Simulation summary

PtRh4 (I4/m, no. 87) / DFT-PBEsol (remark: without LO-TO splitting) / ω_max(Γ): 216 cm⁻¹
In4Al2SbAs5 (P3m1, no. 156) / PET-OMat-S+D3(BJ) (machine-learned potential) (remark: without LO-TO splitting) / ω_max(Γ): 347 cm⁻¹
Ti3Cr2 (R-3m) / MACE-MPA-0 (machine-learned potential) (remark: without LO-TO splitting) / ω_max(Γ): 248 cm⁻¹
Fe6Ga2N (Fm-3m, no. 225) / MACE-MPA-0 (machine-learned potential) (remark: without LO-TO splitting) / ω_max(Γ): 477 cm⁻¹
ordered Cd0.75Zn0.25S0.75Se0.25 (R3m, no. 160) / PET-OMat-S (machine-learned potential) (remark: without LO-TO splitting) / ω_max(Γ): 255 cm⁻¹
UCoP2 (I4/mmm, no. 139) / PET-OMat-S (machine-learned potential) (remark: without LO-TO splitting) / ω_max(Γ): 353 cm⁻¹
CrCo2 (Cmcm, no. 63) / PET-OMat-S (machine-learned potential) (remark: without LO-TO splitting) / ω_max(Γ): 290 cm⁻¹
AuCuSO (R3m, no. 160) / DFT (r2SCAN) (remark: without LO-TO splitting) / ω_max(Γ): 618 cm⁻¹
NaAg2TlSe2 (P-3m1, no. 164) / DFT-PBEsol (remark: without LO-TO splitting) / ω_max(Γ): 165 cm⁻¹
RbAg2TlSe2 (P-3m1, no. 164) / GAM (remark: without LO-TO splitting) / ω_max(Γ): 114 cm⁻¹
CrIr2Zn (P4/mmm, no. 123) / SOGGA (remark: without LO-TO splitting) / ω_max(Γ): 303 cm⁻¹
Ca3Al2In4 (C2/m, no. 12) / PET-OMAD-S (machine-learned potential) (remark: without LO-TO splitting) / ω_max(Γ): 260 cm⁻¹
GaPbIO6 (P312, no. 149) / MACE-MPA-0 (machine-learned potential) (remark: without LO-TO splitting) / ω_max(Γ): 646 cm⁻¹
Ge2N2O (Cmc21) / DFT-PBEsol (remark: without LO-TO splitting) / ω_max(Γ): 882 cm⁻¹
Cu3BrI2 (Imm2, no. 44) / DFT (r2SCAN) (remark: without LO-TO splitting) / ω_max(Γ): 156 cm⁻¹
AgAlPbTe4 (I-4, no. 82) / MACE-MPA-0 (machine-learned potential) (remark: without LO-TO splitting) / ω_max(Γ): 277 cm⁻¹
Ti6Al2O (Fm-3m, no. 225) / DFT-PBEsol (remark: without LO-TO splitting) / ω_max(Γ): 502 cm⁻¹
LaLuNi4Ga2 (P-6m2, no. 187) / HSE12s (remark: without LO-TO splitting) / ω_max(Γ): 233 cm⁻¹
Ti6Y2N (P-3m1) / hybrid DFT (HSE06) (remark: without LO-TO splitting) / ω_max(Γ): 580 cm⁻¹
Ti6Zn2C (Fm-3m) / MACE-MPA-0 (machine-learned potential) (remark: without LO-TO splitting) / ω_max(Γ): 506 cm⁻¹
ZrSiO4 (zirconium silicate) (Cmmm, no. 65) / DFT (r2SCAN) (remark: without LO-TO splitting) / ω_max(Γ): 856 cm⁻¹; vs measured: ZrSiO4 (zircon, tetragonal, I41/amd): highest zone-centre phonon 1008 cm⁻¹ (Raman spectroscopy)
HfMnRhCu (P-42m) / PET-OMat-S (machine-learned potential) (remark: without LO-TO splitting) / ω_max(Γ): 227 cm⁻¹
KHSe (P21/m) / hybrid DFT (HSE06) (remark: doubtful: it relaxed to a cell whose proportions differ from the given one's by over 8%; without LO-TO splitting) / ω_max(Γ): 2379 cm⁻¹
C4H6N2Te2Ge (Pmmn, no. 59), at 3 GPa / rVV10 (remark: without LO-TO splitting) / ω_max(Γ): 3080 cm⁻¹